{"compound": "Mn6PbGaC2", "space_group": "P4/mmm", "method": "PBE", "E_form [eV atom⁻¹]": 0.01}
{"compound": "cubic Cu2O", "space_group": "Pn-3m", "system": "+2.4% biaxial strain in the (111) plane, other dimensions held", "lab value": "unstrained Cu2O (cubic, Pn-3m): band gap = 2.17 eV (298 K)", "method": "r2SCANh", "calculated bandgap energy [eV]": 1.44}
{"compound": "vacancy-ordered double perovskite K2TiCl6", "space_group": "Fm-3m", "system": "+1.6% uniaxial strain along [110]", "lab value": "unstrained K2TiCl6 (Fm-3m): volume = 26.08 Å³/atom (diffraction)", "method": "PET-OMAD-S (machine-learned potential)", "V/N [Å^3/atom]": 25.8}
{"compound": "tetragonal EuHfO2S", "space_group": "P4/mmm", "method": "MACE-MPA-0 (machine-learned potential)", "V/N [Å^3/atom]": 17.3}
{"compound": "tetragonal Hf3NbO8", "space_group": "P-4m2", "system": "-1% biaxial strain in the (001) plane", "method": "r²SCAN", "remark": "doubtful: it includes the strain energy of another functional's geometry", "strain energy per atom [meV/atom]": -1.726}
{"compound": "Mg2OsH6", "space_group": "Fm-3m", "system": "+1% biaxial strain in the (111) plane", "method": "SevenNet-0 (machine-learned potential)", "softest optical mode frequency at q = 0 (negative if unstable) [cm⁻¹]": 119.6}
{"compound": "rhombohedral Mg2SnSiO6", "space_group": "R3", "method": "HSE06", "calculated bandgap energy [eV]": 5.12}
{"compound": "orthorhombic PbZnO2", "space_group": "Pmma", "method": "r2SCAN+rVV10", "remark": "doubtful: it includes the strain energy of another functional's geometry", "E_form [eV atom⁻¹]": -1.20}
{"compound": "hexagonal Fe5Si3", "space_group": "P63/mcm", "system": "-2.4% biaxial strain in the (0001) plane", "lab value": "unstrained Fe5Si3 (D8_8 (Mn5Si3 type), P63/mcm): ordered moment = 1.05 μB (for Fe, 0 K, 4d site)", "method": "LDA", "density of states within about 0.4 eV of the Fermi energy [states/eV per atom]": 0.858, "spin polarisation in the vicinity of the Fermi level [%]": -39.38, "largest atomic spin magnetic moment [μ_B]": 1.746}
{"compound": "tetragonal LaYCu2Sb4", "space_group": "P4mm", "method": "SevenNet-l3i5 (machine-learned potential)", "C44 [GPa]": 24.20}
{"compound": "hexagonal Zr5CuPb3", "space_group": "P63/mcm", "system": "-0.5% biaxial strain in the (0001) plane", "method": "EAM (force field)", "remark": "doubtful: it relaxed to a cell whose proportions differ from the given one's by over 8%", "V/N [Å^3/atom]": 26.1}
{"compound": "orthorhombic TaMo", "space_group": "Cmmm", "method": "rev-vdW-DF2", "density of states within about 0.2 eV of the Fermi energy [states/eV per atom]": 0.730}
{"compound": "orthorhombic NbW3", "space_group": "Cmmm", "method": "PBEsol+SOC", "density of states within about 0.2 eV of the Fermi energy [states/eV per atom]": 0.395}
{"compound": "monoclinic CdZnCl2Br2", "space_group": "Cm", "system": "+1% biaxial strain in the (100) plane", "method": "HSE06@PBE", "calculated minimum vertical band gap [eV]": 4.446}
{"compound": "trigonal PbMgSe2", "space_group": "P3m1", "system": "at 2 GPa", "method": "LAK", "calculated minimum vertical band gap [eV]": 1.753}
{"compound": "hexagonal Mn2SbBi", "space_group": "P-6m2", "method": "PBEsol", "density of states within about 0.2 eV of the Fermi energy [states/eV per atom]": 0.545, "average electron speed at the Fermi level [10⁵ m/s]": 5.045, "spin polarisation in the vicinity of the Fermi level [%]": -1.31, "largest atomic spin magnetic moment [μ_B]": 3.393}
{"compound": "rhombohedral In4AlSb5", "space_group": "R3m", "method": "PBEsol", "V/N [Å^3/atom]": 33.5}
{"compound": "rhombohedral TiMoC2", "space_group": "R-3m", "system": "+2.4% uniaxial strain along [0001]", "method": "r²SCAN", "average lateral strain [%]": -0.530}
{"compound": "GaAsP2Te6", "space_group": "P21", "method": "rev-vdW-DF2", "V/N [Å^3/atom]": 29.1}
{"compound": "tetragonal ZnF2", "system": "+3% uniaxial strain along [001]", "lab value": "unstrained ZnF2 (P42/mnm): band gap = 7.0 eV", "method": "PBE", "calculated minimum vertical band gap [eV]": 3.429}
{"compound": "ZnGeN2", "space_group": "Pna21", "system": "on the lattice of ZnSiN2", "lab value": "unstrained ZnGeN2 (Pna21): highest zone-centre phonon = 785.9 cm⁻¹ (single crystal, polarized micro-Raman)", "method": "PBE", "remark": "without LO-TO splitting", "highest phonon wavenumber at q = 0 (without LO–TO splitting) [cm⁻¹]": 835}
{"compound": "trigonal YbIn2Sb2", "space_group": "P-3m1", "method": "PBEsol", "V/N [Å^3/atom]": 29.9}
{"compound": "lonsdaleite (C)", "system": "+2% biaxial strain in the (0001) plane, other dimensions held", "lab value": "unstrained C (diamond, Fd-3m): hole mass = 0.75 m_e (300 K, density-of-states)", "method": "PBE", "direction-averaged hole mass mh (harmonic mean) [m_0]": 0.459, "strain energy per atom [meV/atom]": 16.68, "average of the two in-plane principal stresses (tension taken as positive) [GPa]": 23.39}
{"compound": "Sr3Hf2ZrO9", "space_group": "P4/mmm", "system": "+3% biaxial strain in the (001) plane", "method": "PBEsol", "V/N [Å^3/atom]": 14.5}